Simulation summary

Formula; Symmetry; System; Theory; Remark; Result; expt.
ScZnCrO₄ (scandium zinc chromium oxide); Imma; -; PBEsol+SOC; -; "largest spin moment on one atom 2.665 μB; largest orbital moment on one atom, in size 0.033 μB"; -
ordered Rb₁.₅K₀.₅S; P4̄m2; phosphorus-for-sulfur substitution, 1 in 8; PBEsol+D3(BJ); doubtful: differences from other cells or methods may come from unequal k-meshes, smearings or other settings; largest spin moment on one atom 0.317 μB; -
Li3CeSb2; P-3m1; (10-10) surface, 11.8 Å film; PBEsol+SOC; -; "largest spin moment on one atom 0.882 μB; largest orbital moment on one atom, in size 0.811 μB"; -
CaCoF₄ (calcium cobalt fluoride); I4₁/a; (001) face, 5.5 Å film; HSE06 hybrid DFT; -; largest spin moment on one atom 2.655 μB; -
CoPtF6; P-31c; -; TASK; -; largest spin moment on one atom 2.831 μB; -
BaCoF₆ (barium cobalt fluoride); R3̄m; -; r2SCAN+SOC; -; "largest spin moment on one atom 3.457 μB; largest orbital moment on one atom, in size 0.038 μB"; -
Rb₂CdNiF₆ (rubidium cadmium nickel fluoride); Fm3̄m; -; DFT-LDA; not the ground state; largest spin moment on one atom 1.646 μB; -
Rh2Pd13; P-1; -; DFT (PBEsol); doubtful; "largest spin moment on one atom 0.000 μB; spin polarisation near the Fermi level -0.81 %"; -
FeHfF₆ (iron hafnium fluoride); Fm3̄m; -; HSE06 hybrid DFT; -; largest spin moment on one atom 3.754 μB; -
Lu5ScIrO12; P1; -; r2SCAN+D3(BJ); -; "largest spin moment on one atom 1.359 μB; energy of mixing from Sc6IrO12 and Lu6IrO12 in the R-3 structure 2.517 meV/atom"; -
ScAg₂CoF₇ (scandium silver cobalt fluoride); Imma; -; r2SCANh; not the ground state; largest spin moment on one atom 2.693 μB; -
Ru-Ir-Co compound RuIrCo; I4mm; -; r2SCAN meta-GGA; doubtful; largest spin moment on one atom 1.841 μB; -
VNb₄O₁₂ (vanadium niobium oxide); P1; -; r2SCAN+D3(BJ)-ATM; -; largest spin moment on one atom 0.795 μB; -
LiNd₂O₃H; Immm; (010) face, 7.3 Å film; DFT (PBEsol); -; largest spin moment on one atom 2.854 μB; -
Mg₂ZnNiO₄ (magnesium zinc nickel oxide); Cmmm; -; vdW-DF-cx+U+SOC; not the ground state; "largest spin moment on one atom 1.762 μB; largest orbital moment on one atom, in size 0.180 μB"; -
Cu₃FeSe₄ (copper iron selenide); P4̄3m; -; HSE06 hybrid DFT; -; largest spin moment on one atom 3.457 μB; -
SrMnZrN3; P21/m; (010) surface, 9.9 Å film; r2SCAN meta-GGA; -; largest spin moment on one atom 2.352 μB; -
BaCrS₂ (barium chromium sulfide); P4/nmm; (100) face, 9.1 Å film; HSE06 hybrid DFT; -; largest spin moment on one atom 3.499 μB; -
LaCrSe₃ (lanthanum chromium selenide); Pnma; (010) face, 5.9 Å film; DFT (PBEsol); -; largest spin moment on one atom 2.831 μB; -
In₂GaAl₃P₆ (indium gallium aluminum phosphide); P3m1; neutral phosphorus monovacancy (site 1 of 6), 36-atom cell; MGGAC; -; largest spin moment on one atom 0.148 μB; -
quartz (SiO₂); P3₂21; niobium-for-silicon substitution, 1 in 9; TASK; doubtful: differences from other cells or methods may come from unequal k-meshes, smearings or other settings; largest spin moment on one atom 0.757 μB; -
alpha-NiMoO4; C2/m; -; DFT (PBEsol); -; largest spin moment on one atom 1.498 μB; ordered moment = 1.62 μB (for Ni, 1.5 K, neutron powder diffraction)
CrOF₃; P4₁; -; DFT (PBEsol); -; largest spin moment on one atom 0.814 μB; -
Mn-Ni compound MnNi₃; P6₃/mmc; (0001) face, 4.0 Å film; HISS; -; largest spin moment on one atom 4.277 μB; -